Calculated properties

Q: What does DFT (r2SCAN) give for Al4 Fe2 Ga2 Ru9 Ta1 [P-1]?
A: The incompressibility is 232 GPa.

Task: estimate the hybrid DFT (HSE06) result for Cd1 Ga2 P4 Sn1 [I-4].
Answer: calculated Eg (direct) 1.52 eV

Task: estimate the r²SCAN+rVV10 result for Pb1 Pt1 Se3 [R-3].
Answer: volume per atom 25.8 A^3/atom

Q: What does DFT (r2SCAN) give for the Hf5 N4 Zr1 (001) surface [C2/m]?
A: The surface formation energy is 2.36 J/m^2.

Q: What does r²SCAN+rVV10 give for the Ag3 Ge5 P6 (110) surface [I-43m]?
A: The surface formation energy is 1.16 J/m^2.

Q: What does DFT (r2SCAN) give for Mg2 O12 Zr5 [P1]?
A: The volume per atom is 11.6 A^3/atom.

Task: estimate the DFT (r2SCAN) result for Ag1 Ba4 Hf4 Nb4 O24 Rb3 [P-43m].
Answer: shear modulus 109 GPa and Young's modulus 271 GPa

Q: What does DFT (r2SCAN) give for Be2 Ge1 N4 Si1 [Pmn21]?
A: The magnetization M is 0.00 Bohr magnetons per atom.

Task: estimate the the Bethe-Salpeter equation for an X-ray absorption spectrum (on r²SCAN's bands) result for Al3 F12 Mg1 N1 O1 [P1] (remark: at one of O's 3 sites).
Answer: O K-edge XANES first-peak cross section (BSE) 9.12 Mb

Task: estimate the DFT-PBEsol result for the Pb2 Pd3 Sb1 (11-20) surface [P63/mmc].
Answer: surface formation energy 0.92 J/m^2

Task: estimate the DFT (r2SCAN) result for Mg5 Pb1 Rh1 [P4/mmm].
Answer: ΔHf -0.25 eV per atom

Q: What does harmonic phonons in HSE06 (as a correction to r²SCAN's) give for Cu2 O1 [C2/m] (element: Cu)?
A: The HSE06 rms displacement of Cu along one axis at 0 K is 0.0507 Å and the HSE06 rms displacement of Cu along one axis at 298 K is 0.127 Å.

Task: estimate the r²SCAN, for the best-conducting or the mean polarisation result for Ca1 Nd5 P2 S4 [C2/m].
Answer: energy of the lowest-lying plasmon mode for the most conducting or the mean polarization 1.87 eV

Task: estimate the rev-vdW-DF2 result for K4Sr3Bi(CO3)4SF3 [Pmm2].
Answer: volume per atom 16.8 A^3/atom

Q: What does DFT (r2SCAN) give for Bi2Se2S [P-3m1]?
A: The shear modulus is 13 GPa and the Young's modulus is 33 GPa.

Task: estimate the r²SCAN+U result for monoclinic LuNiO3.
Answer: incompressibility 201 GPa

Task: estimate the DFT (r2SCAN) result for Li1 Rh4 Ru7 [P3m1].
Answer: ρ 11.48 g/cc, E_compound − E_competing phases 37 meV/atom, cohesive energy 5.63 eV per atom and density of states at the Fermi level 0.94 per eV per atom

Q: What does r²SCAN+U give for LiVO2 [Cmc21]?
A: The shear modulus is 61 GPa and the Young's modulus is 157 GPa.

Q: What does DFT (r2SCAN) give for the (110) surface of Cu3Ge2Si3P6 [I-43m]?
A: The surface formation energy is 0.94 J/m^2.

Q: What does r²SCAN+U give for CrHfSbO6 [P21/c]?
A: The max. atomic moment is 2.40 Bohr magnetons, the magnetization is 0.00 T and the energy gain of the FM state over the most stable alternative spin configuration is -6 meV per magnetic atom.

Task: estimate the DFT (r2SCAN) result for C10 Ca3 La2 [Immm].
Answer: magnetization M 0.00 Bohr magnetons per atom

Task: estimate the DFT (r2SCAN) result for Nb5PS4 [P-6m2].
Answer: calculated VBM–CBM gap 0.00 eV

Task: estimate the DFT (r2SCAN) result for the B6 Ta1 V3 (113) surface [Amm2].
Answer: surface formation energy 2.71 J/m^2

Task: estimate the r²SCAN+rVV10 result for (PH4)Br·3HF [R3].
Answer: volume per atom 11.7 A^3/atom

Q: What does hybrid DFT (HSE06) give for As1 Sb1 [P63mc]?
A: The volume per atom is 40.6 A^3/atom.
Experiment gives As1 Sb1 (R-3m) a volume of 25.35 Å³/atom (diffraction).

Q: What does r²SCANh give for Ac1 P1 Se3 [P21/m]?
A: The calculated Eg (direct) is 2.01 eV, the calculated band gap including spin-orbit coupling is 1.98 eV, the ρ is 6.21 g/cc and the E_compound − E_competing phases is -10 meV/atom.

Q: What does r²SCAN+rVV10 give for the F6 N1 O1 P1 (1-10) surface [P1]?
A: The surface formation energy is 0.23 J/m^2.

Q: What does DFT (r2SCAN) give for Li2ScZr4Se8 [C2/m]?
A: The ΔHf is -1.58 eV per atom.

Task: estimate the Boltzmann transport at a constant relaxation time (r²SCAN's bands fitted to HSE06's, with spin-orbit coupling) result for CaCdO2 [Fd-3m] (temperature: 600, bands: hse06, doping: 21).
Answer: doping-optimized n-type power factor at 600 K for a 10 fs scattering time 6.3 μW/(cm K²), maximum n-type power factor along the best axis at 600 K (τ = 10 fs) 6.3 μW/(cm K²), best-to-worst-axis S²σ ratio at 600 K, at the electron concentration that maximises the best-axis S²σ 1.0, CRTA Seebeck coefficient α at a p-type doping level of 10²¹ cm⁻³ and 600 K 224 μV/K, conductivity effective mass m*c at 600 K for a hole concentration of 10²¹ cm⁻³ 1.51 mₑ and Fermi surface complexity factor at a hole concentration of 10²¹ cm⁻³ and 600 K 7.7

Q: What does TASK give for MgZn3GaAsSe4 [R3m]?
A: The TASK-calculated energy separation between the lowest direct gap and the fundamental gap is 0.00 eV.

Q: What does r²SCAN+rVV10 give for Rh1 Te2 [Pnnm]?
A: The volume per atom is 23.8 A^3/atom.
In the lab, Rh1 Te2 (Pa-3) shows a volume of 22.27 Å³/atom (diffraction).

Q: What does DFT (r2SCAN) give for As4 B1 Be3 [I-42m]?
A: The ρ is 4.33 g/cc, the E_compound − E_competing phases is 240 meV/atom, the cohesive energy is 3.60 eV per atom and the density of states at the Fermi level is 0.38 per eV per atom.